Calculated properties

Crystal & Symmetry & Case & measured & Functional & Remark & Result \\
\hline
Ba2FeWO6 & Fm-3m & - & volume = 13.46 Å³/atom (diffraction) & PET-OMat-S (machine-learned potential) & - & cell volume per atom 14.2 Å³ per atom \\
Ba2 Sb1 & Fm-3m & on the lattice of Ba2As & - & PBEsol & - & electronic density of states near the Fermi level (within about 0.2 eV) 0.878 states/eV per atom; ⟨v_F⟩ 3.148 10⁵ m/s; isotropically averaged Drude plasma energy 2.622 eV; directionally averaged resistivity–mean free path product 25.86 10⁻¹⁶ Ω m² \\
L12 CrNi3 & - & - & - & HSE06 & - & magnetic moment per atom 1.31 μ_B/atom \\
As6 Cu1 Pd1 Zr4 & I-42m & - & - & PET-OMat-S (machine-learned potential) & - & E_f -0.76 eV atom⁻¹ \\
Mo2 Nb1 Pt1 S8 & P-6m2 & - & - & r2SCAN+D3(BJ) & - & softest optical mode frequency at q = 0 (negative if unstable) 17.58 cm-1 \\
MnCuF6 & R-3 & on the lattice of MnAgF6 & - & r²SCAN & - & electronic density of states near the Fermi level (within about 0.2 eV) 0.456 states/eV per atom; spin polarization near the Fermi level -100 %; maximum spin magnetic moment on a single atom 2.568 μ_B \\
A-type La2O3 & - & +3% uniaxial strain along [11-20] & - & MS1 & - & E(ε) − E(0) 2.733 meV atom⁻¹; σ_uniaxial (tensile > 0) 1.892 GPa \\
Ga1 Ge3 Sc1 Te6 & R3m & - & - & HSE06 & - & electronic density of states near the Fermi level (within about 0.4 eV) 0.274 states/eV per atom \\
La1 Pd1 Sb1 & F-43m & on the lattice of ErPdSb & - & MVS & - & computed minimum direct energy gap 1.045 eV \\
F6 Hg1 Rb1 Sc1 & P312 & - & - & SCAN & - & computed minimum direct energy gap 3.874 eV \\
Ruddlesden-Popper Sr3Fe2O6 & - & +3% shear strain between [001] and [110] & - & HISS & not the ground state & maximum spin magnetic moment on a single atom 4.069 μ_B \\
ordered SrSe0.25S0.75 & Cmmm & - & - & r2SCAN+rVV10 & - & directional harmonic mean hole mass ⟨1/m_h*⟩⁻¹ 0.529 m₀ \\
Ag2 Ca4 Ir1 Rh3 & Cm & - & - & PBEsol & - & E_f -0.25 eV atom⁻¹ \\
As1 Bi1 Rh2 Ti2 & P-4m2 & - & - & PBEsol & - & B_0 154 GPa \\
Al1 In1 Mg1 Sc1 & Pmmm & - & - & OFR2 & - & E_f -0.37 eV atom⁻¹ \\
Mg1 Pt6 Sn1 & P4/mmm & on the lattice of MgPt6Al & - & r²SCAN & - & mean NN distance 2.736 Å; mean distance between the tin site and the 12 closest atoms 2.788 Å \\
Cs2ZrI6 & Fm-3m & - & - & LDA (VWN) & - & computed minimum direct energy gap 1.757 eV \\
Ca1 Cl4 In1 Tl1 & Cm & - & - & LDA & doubtful: it relaxed to a cell whose proportions differ from the given one's by over 8% & cell volume per atom 25.8 Å³ per atom \\
Br6 K1 Na1 Sn2 & R3 & - & - & PBEsol & - & directional harmonic mean hole mass ⟨1/m_h*⟩⁻¹ 0.318 m₀; modulus of rigidity (Hill average) 4.02 GPa; E_Hill 11.24 GPa; stiffness matrix element C11 22.49 GPa; stiffness matrix element C12 16.91 GPa; stiffness matrix element C13 16.40 GPa \\
Ag1 Ni1 Ti2 & Fm-3m & - & - & SCAN & doubtful: it includes the strain energy of another functional's geometry & E_f -0.04 eV atom⁻¹ \\
β-Ga2Se3 & Cc & +1.6% biaxial strain in the (001) plane, other dimensions held & - & r²SCAN & without LO-TO splitting & highest optical phonon frequency at Γ 279 cm-1 \\
Mg1 Ni1 Pt2 & Cmmm & +4.5% shear strain between [010] and [100] & - & AM05 & - & magnetic moment per atom 0.00 μ_B/atom \\
Al6 Ni1 Pt4 Rh1 & I4/mmm & - & - & BEEF-vdW & - & electronic density of states near the Fermi level (within about 0.4 eV) 0.404 states/eV per atom \\
Ge1 Rh4 Si1 Ti2 & Cmmm & -0.75% biaxial strain in the (001) plane & - & HSE06 & - & softest optical mode frequency at q = 0 (negative if unstable) 27.05 cm-1 \\